TiCu4In [F-43m] by r²SCAN -> Ti 3d contribution to N(E_F) in states per eV per Ti atom 2.17, Cu 3d contribution to N(E_F) in states per eV per Cu atom 0.10, In 5s contribution to N(E_F) in states per eV per In atom 0.017, In 5p contribution to N(E_F) in states per eV per In atom 0.20
La3Mg3Pt2Cu [P-62m] by r²SCAN -> DOS at E_F 0.67 per eV per atom
YAc2MoO6 [P21/c] by r2SCAN+U -> electron effective mass along b 1.1 m₀, electron m* at 12° relative to the a–b plane normal 3.2 m₀, electron m* at 12° relative to the a axis 4.6 m₀
Na3Am2(BO3)3 [Amm2] by r²SCAN -> 2p orbital population per O atom (occupied states) 4.9, occupied O 2p band center relative to the valence band maximum -4.45 eV
EuPS3 [P2_1/c] by r²SCAN -> volume per atom 23.4 Å³/atom; vs expt.: volume 23.32 Å³/atom (diffraction)
GdYAgIn [F-43m] by r²SCAN -> ε_2 at 3 eV excluding the intraband (Drude) term 8.9, ε_2 at 5 eV excluding the intraband (Drude) term 5.5
Nb2O(PO4)2 [Cmce] by r²SCAN -> compression modulus 166 GPa
LaPt4Si [Cmcm] by r²SCAN -> La 5d contribution to N(E_F) in states per eV per La atom 0.32, La 4f contribution to N(E_F) in states per eV per La atom 0.046, Pt 5d contribution to N(E_F) in states per eV per Pt atom 0.22, Si 3p contribution to N(E_F) in states per eV per Si atom 0.33